## Ac₄Sr₂O₅S₃ (No. 166)
r2SCAN results
D_calc: 6.74 g cm⁻³
E_coh: 6.11 eV atom⁻¹

## ZnHfO₃ (zinc hafnium oxide) (No. 148)
r2SCAN results
shear elastic modulus: 43 GPa
Young's modulus (Y): 119 GPa

## AlInCd₄Mg₁₂Tl₂Se₁₈ (No. 6)
r2SCAN results
heat of formation: -1.1 eV atom⁻¹

## pyrochlore Mn₂Sb₂O₇
r2SCAN+U results
heat of formation: -1.8 eV atom⁻¹

## Mo₃Ge₂N₂ (No. 187)
r2SCAN results
D_calc: 8.64 g cm⁻³
energy relative to competing phases: 229 meV atom⁻¹
E_coh: 5.04 eV atom⁻¹
N(EF): 0.48 per eV per atom

## Nb3GeC2 (P63/mmc), (10-10) surface
r2SCAN results
r2SCAN molecular adsorption energy of H₂O: -0.72 eV

## Ir3O7 (P42/mnm)
r2SCAN results
incompressibility: 219 GPa

## BiAlS₃ (bismuth aluminum sulfide) (No. 11)
HSE06 results
calculated minimum direct energy gap: 2.99 eV
bandgap calculated with spin–orbit coupling (SOC): 2.29 eV

## Ni-Pd compound Ni₈Pd (No. 139)
r2SCAN results
calculated energy gap: 0.0 eV

## Ta₃O₆N (No. 205)
HSE06 results
heat of formation: -2.6 eV atom⁻¹

## β-Zn₂BaAs₂ (No. 139)
HSE06 results
calculated minimum direct energy gap: 0.76 eV
bandgap calculated with spin–orbit coupling (SOC): 0.22 eV
measured: band gap = 0.23 eV (tetragonal ThCr2Si2-type (beta), ceramic, four-probe dc conductivity)

## PbCu₃O₄ (lead copper oxide) (No. 223)
r2SCAN+U results
shear elastic modulus: 42 GPa
Young's modulus (Y): 114 GPa

## RbAl7O2N6 (Pnma)
r2SCAN+rVV10 results
heat of formation: -1.9 eV atom⁻¹

## MgCa₂TeO₆ (No. 146)
HSE06 results
V/N: 13 Å³ per atom

## Cu₂GaAlO₄ (copper gallium aluminum oxide) (No. 164)
HSE06 results
magnetic moment per atom: 0.0 μB per atom

## Mg2Ge3As2Te (P-4m2)
r2SCAN+rVV10 results
D_calc: 4.35 g cm⁻³
energy relative to competing phases: 77 meV atom⁻¹
E_coh: 3.42 eV atom⁻¹

## Cu₂O (copper oxide) (No. 57)
r2SCAN+U+rVV10 results
D_calc: 6.29 g cm⁻³
energy relative to competing phases: 44 meV atom⁻¹
measured: Cu2O (cubic, Pn-3m): density = 6 g/cm³

## CeTeCl (No. 62)
r2SCAN+rVV10 results
D_calc: 6.09 g cm⁻³
energy relative to competing phases: -34 meV atom⁻¹
E_coh: 4.95 eV atom⁻¹

## Cs₂Sr₃Ti₄O₁₃H₂ (No. 42)
r2SCAN+rVV10 results
D_calc: 4.95 g cm⁻³
E_coh: 5.80 eV atom⁻¹

## Mg4B6O13 (I-43m)
a search for surface states (r2SCAN) results
calculated Eg(surface, semilocal): 5.25 eV

## Bi₆Cs₂O₃S₆Cl₂ (No. 12)
r2SCAN+rVV10 results
magnetic moment per atom: 0.0 μB per atom

## Ti₄Sn₂N₃ (titanium tin nitride) (No. 164)
r2SCAN results
V/N: 14 Å³ per atom

## LiAgZn4Al2O8 (Pc), (010) surface
r2SCAN results
surface energy σ: 1.0 J m⁻²

## ThOs₂P₂ (thorium osmium phosphide) (No. 129)
r2SCAN results
D_calc: 13.38 g cm⁻³
energy relative to competing phases: 34 meV atom⁻¹
E_coh: 6.67 eV atom⁻¹
N(EF): 0.49 per eV per atom